| Compound | Space group | expt. | Theory | Result |
|---|---|---|---|---|
| CsLiHgCl<sub>4</sub> | I222, orthorhombic | - | HSEsol | theoretical minimum vertical gap between the valence and conduction bands 4.51 eV; density ρ 3.56 g/cc; E<sub>compound</sub> − E<sub>competing</sub> phases 20 meV atom⁻¹ |
| ScCrN<sub>2</sub> | R-3m, rhombohedral | - | r2SCAN | energy difference ΔE = E(AFM) − E(FM) with both states in the same structure -154.7 meV per magnetic atom; Δ(E_↑↓ − E_↑↑) per 1% increase in cell volume 6.13 meV per magnetic atom; (V_↑↑ − V_↑↓)/V_↑↓ 1.02 %; ratio of local moment magnitudes in the ferromagnetic state to those in the antiferromagnetic state 1.04; magnitude of the shift in the ferromagnetic stabilization energy relative to antiparallel order for a 1% larger cell volume 6.13 meV per magnetic atom; magnitude of the volume change needed to make the two magnetic orders degenerate 22.4 % |
| Gd2Pd2Pt5 | C2/m | - | r2SCAN | density ρ 15.47 g/cc; E<sub>compound</sub> − E<sub>competing</sub> phases 13 meV atom⁻¹; cohesive energy per atom 5.83 eV per atom; density of states at the Fermi level 0.48 per eV per atom |
| PtRuF<sub>8</sub> | P-1, triclinic | - | r2SCAN | E<sub>f</sub> -1.64 eV per atom |
| TcSe2O6 | Imm2 | - | r²SCAN+rVV10 | exfoliation energy 27.4 meV/Å² |
| NaGe<sub>2</sub>VO<sub>6</sub> | C2/c, monoclinic | - | r²SCAN+U | density ρ 4.52 g/cc; E<sub>compound</sub> − E<sub>competing</sub> phases -36 meV atom⁻¹ |
| KFeN | P4/nmm, tetragonal | - | r²SCAN+rVV10 | theoretical energy band gap 0.00 eV |
| La<sub>6</sub>Mg<sub>7</sub>Ag<sub>5</sub> | P-62m, hexagonal | - | r2SCAN | average volume per atom 26.8 Å^3/atom |
| LiCr<sub>2</sub>O<sub>4</sub> | Pmc2<sub>1</sub>, orthorhombic | - | r²SCAN+U | maximum local moment m<sub>max</sub> 2.22 μB; magnetic polarization J 0.88 T; ferromagnetic stabilization energy relative to the lowest competing magnetic order 25.6 meV per magnetic atom |
| Zr2CuP | P21/m | - | PBEsol | E<sub>f</sub> -0.93 eV per atom |
| P2NH3I4 | P1 | - | HSE06 | theoretical minimum vertical gap between the valence and conduction bands 2.17 eV |
| L21 Co<sub>2</sub>FeAl | - | saturation magnetisation 1.23 T (bulk); CoFe0.5Al0.5 (Pm-3m): ordered moment 2.68 μB (film, 10 nm, for Fe, 300 K, XMCD sum rules) | PBE | maximum local moment m<sub>max</sub> 2.76 μB; magnetic polarization J 1.26 T; spin polarization ratio at the Fermi energy (absolute value) 83 %; ferromagnetic stabilization energy relative to the lowest competing magnetic order 146 meV per magnetic atom |
| iridium(III) fluoride | R-3c, rhombohedral | - | r2SCAN | magnetization M 0.00 μB/atom |
| LaBe<sub>2</sub> | P6/mmm, hexagonal | - | PBE | average volume per atom 19.2 Å^3/atom |
| Rb<sub>2</sub>SnAs<sub>2</sub> | Ibam, orthorhombic | - | r²SCAN+rVV10 | K<sub>0</sub> 21 GPa |
| Si<sub>6</sub>C<sub>8</sub>N<sub>3</sub>F<sub>15</sub> | P3, trigonal | - | r²SCAN+rVV10 | density ρ 2.48 g/cc; E<sub>compound</sub> − E<sub>competing</sub> phases 46 meV atom⁻¹; cohesive energy per atom 5.87 eV per atom |
| NaNbF6 | Fm-3m | - | r²SCAN+U | average volume per atom 18.2 Å^3/atom |
| ThI2Br2 | Imma | - | an optimally tuned hybrid (PBE-based) | SR exact-exchange weight from optimal tuning 44.5 %; ⟨r²⟩ − ⟨r⟩² of the Wannier function used for tuning 2.56 Å² |
| Rb<sub>2</sub>GeTeO<sub>6</sub> | R3, rhombohedral | - | HSE06 | theoretical minimum vertical gap between the valence and conduction bands 4.76 eV |
| dichromium pentoxide | C2/c, monoclinic | - | r²SCAN+U | average volume per atom 9.6 Å^3/atom |
| Ba<sub>2</sub>Cd<sub>2</sub>As<sub>2</sub>Se | R-3m, rhombohedral | - | PBE | density ρ 5.64 g/cc; E<sub>compound</sub> − E<sub>competing</sub> phases 3 meV atom⁻¹; cohesive energy per atom 3.04 eV per atom |
| LaNi2Sn2 | P21/m | - | r2SCAN | magnetization M 0.00 μB/atom |
| CsCuFeF<sub>6</sub> | P2<sub>1</sub>, monoclinic | - | r²SCAN+rVV10 | maximum local moment m<sub>max</sub> 3.95 μB; magnetic polarization J 0.00 T; ferromagnetic stabilization energy relative to the lowest competing magnetic order -45 meV per magnetic atom |
| CaIr<sub>4</sub>Ga<sub>4</sub> | Imm2, orthorhombic | - | r2SCAN | E<sub>f</sub> -0.40 eV per atom |